Calculated properties

W18CS35 [P3m1] by vdW-DF3-opt2 → mass per unit volume 7.67 g/cm^3, energy relative to the most stable decomposition products 47 meV atom⁻¹
PtGaSi (platinum gallium silicide) [R3̄m] by r²SCAN → atomic volume 17 Å³ per atom
Th₄O₇ (thorium oxide) [Fd3̄m], (1 1 0) surface plane by r2SCAN+rVV10 → surface energy σ 1.5 J m⁻²
magnesiochromite (MgCr₂O₄) by r2SCAN+U → bulk modulus 187 GPa [experimental value: bulk modulus = 182.5 GPa (normal spinel, literature compression study)]
As1 Nb1 O5 [P1̄] by r²SCAN → net spin moment 0.0 Bohr magnetons per atom
NiGaSb (nickel gallium antimonide) [F4̄3m], (1 1 0) surface plane, without spin polarization by r²SCAN → workfunction 4.5 eV
K2YScSe4 [P2/m] by HSE06 → net spin moment 0.0 Bohr magnetons per atom
Co3Al2Si3O12 [Ia-3d] by r2SCAN+U → theoretical smallest valence-to-conduction band separation at the same k-point 3.85 eV
Mn₅CoN₂ (manganese cobalt nitride) [Cmmm] by r²SCAN → atomic volume 12 Å³ per atom
Ba10 O26 P6 [P1̄] by r²SCAN → mass per unit volume 4.76 g/cm^3, cohesive energy 5.79 eV atom⁻¹
Mn6Si2B [P-62m] by r²SCAN → maximum on-site magnetic moment 3.05 μB, μ_0M_s 1.92 T, magnitude of the spin polarization at the Fermi level 1 %, energy of the lowest non-ferromagnetic order relative to the ferromagnetic state 32 meV per magnetic atom
Rh₂In₃As (rhodium indium arsenide) [Fmm2] by r²SCAN → net spin moment 0.0 Bohr magnetons per atom